DFT results

GeSi5 (P3m1), neutral F interstitial, 24-atom cell, Ge-rich by SCAN (remark: doubtful: it includes the strain energy of another functional's geometry) → E_form -1.1 eV
(112̄0)-oriented rhombohedral Br1 O3 Rb1 surface (R3m), 6.1 Å film by PBE0@PBE → electron affinity 1.2 eV
3R-MoSSe (R3m), 2D sheet, 1 layer by PBE+D3(BJ) (remark: doubtful) → ionization potential 5.2 eV
orthorhombic Cu1 Sr1 Zn4 (Cmmm) by PBE (remark: doubtful: it includes the strain energy of another functional's geometry) → E_mix (ref. SrCu₅ and SrZn₅, both P6/mmm) -5.589 meV atom⁻¹
CaGe, (001) film, about 8 Å thick, with Sc for the outermost Ca by PBEsol+U → theoretical Eg 0.0 eV
Co3S4 (Fd-3m), Ni substituting for Co (4-fold site), 16.7% Ni by r²SCAN → D(E) averaged from about 0.4 eV below to about 0.4 eV above EF 0.564 states/eV per atom
rhombohedral Li3 Na1 Nb4 O12 (R3) by SevenNet-l3i5 (machine-learned potential) → bulk modulus B0 94 GPa
BiSbTe3, sheet by HSE06 → theoretical Eg 1.2 eV
1T-TiSe2 (P-3m1), sheet, 3 layers by PBEsol → workfunction 5.4 eV
SnAu2Ag4In5 (Cm) by PET-MAD-S 1.6 (machine-learned potential) (remark: doubtful: it relaxed to a cell whose proportions differ from the given one's by over 8%) → ΔEf 0.0 eV atom⁻¹
monoclinic Ag1 Cu2 S2 Ta1 Te2 (P2) by PET-OMat-S (machine-learned potential) → ΔEf -0.4 eV atom⁻¹
orthorhombic C1 Hf1 N2 Ti2 (Immm) by r2SCAN+rVV10 (remark: doubtful: it includes the strain energy of another functional's geometry) → ΔEf -1.8 eV atom⁻¹
tetragonal dinickel boride (Ni₂B) (I4/mcm), (100) slab, 5.0 Å film by LDA → workfunction 4.7 eV
(112̄0)-oriented wurtzite zinc(II) sulfide surface, 3.8 Å film by vdW-DF2 → electron affinity 3.6 eV [experiment: ZnS (cubic, F-43m): electron affinity = 3.9 eV (298 K)]
rhombohedral Cs1 La1 S2 (R3̄m) by PET-OMat-S (machine-learned potential) → Hill shear modulus 19.75 GPa, VRH Young's modulus 50.07 GPa, polycrystalline Poisson's ratio ν (Hill average) 0.267, longitudinal sound speed in the polycrystalline material 3.842 km/s, isotropic aggregate VS 2.165 km/s, elastic Debye temperature θD 223.3 K
(112̄0)-oriented trigonal Al1 Ga2 Sb3 surface (P3m1), 6.6 Å film by PET-MAD-S 1.6 (machine-learned potential) → surface energy γ 0.6 J/m²
monoclinic Al3 Ga3 P4 Sb2 (Cm) by PBEsol → density 3.989 g/cm3, average distance from each atom to its closest neighbor 2.404 angstrom, cell length a 13.29 angstrom, cell length b 4.013 angstrom, lattice constant c 11.34 angstrom, conventional unit-cell parameter β 115.2 degrees
manganese monoxide (MnO), (001)-cut slab, about 11 Å thick, with Ni for the outermost Mn by PBE → magnetic moment 1.6 μB per atom
SiGe (Amm2), (010) surface, 13.9 Å film, hydrogen-capped by r²SCAN → theoretical lowest direct bandgap 1.093 eV
rocksalt lanthanum arsenide (Fm3̄m), neutral La vacancy, 54-atom cell, As-rich by PBEsol → E_form 3.8 eV
Al3PAsSb (Cm), (010) surface, 4.1 Å film by HSE06@PBE → ionization potential 6.0 eV
(010)-oriented orthorhombic Ge1 O4 Sn1 surface (Cmmm), 13.1 Å film by BLYP (remark: doubtful: it includes the strain energy of another functional's geometry) → surface energy γ 0.7 J/m²
Hf1 S3 Te1 Zr1, 2D sheet by HSE06 (remark: doubtful) → electron affinity 4.9 eV
hexagonal lanthanum(III) oxide (P3̄m1), neutral O vacancy (4-fold site), under +1.5% of biaxial strain in the (0001) plane, 30-atom cell by PBEsol → avg. 1NN radial relaxation around the defect (+ outward, − inward) 0.076 angstrom, largest host-atom relaxation distance 0.092 angstrom
(010)-oriented monoclinic zirconium oxide surface, 5.2 Å film by HSE06@PBE → ionization potential 5.1 eV
(001)-oriented rocksalt magnesium selenide surface, 16.3 Å film by PW91 → electron affinity 3.2 eV
B2 HfRu (Pm-3m) by PBEsol → ΔEf -0.8 eV atom⁻¹ [experiment: formation enthalpy = -183.6 kJ/mol (calorimetry)]
LiSi2N3 (Cmc21), (110) surface, 13.8 Å film by r²SCAN → surface energy γ 1.9 J/m²
rhombohedral Al3 As3 Ga1 Sb1 (R3m), neutral As-on-Al antisite, 32-atom cell by r²SCAN → avg. 1NN radial relaxation around the defect (+ outward, − inward) 0.125 angstrom, largest host-atom relaxation distance 0.195 angstrom
orthorhombic Co1 Mn2 Ni1 P2 (Pmn2₁) by MACE-MPA-0 (machine-learned potential) → bulk modulus B0 130 GPa
(112̄0)-oriented hexagonal Au1 Na1 Se1 surface (P6₃/mmc), 8.8 Å film by HSE06 → theoretical Eg 3.0 eV
orthorhombic C1 Ge1 O8 Si1 Sn1 (Imm2) by r2SCAN+D3(BJ) → conduction-band effective mass 0.39 mₑ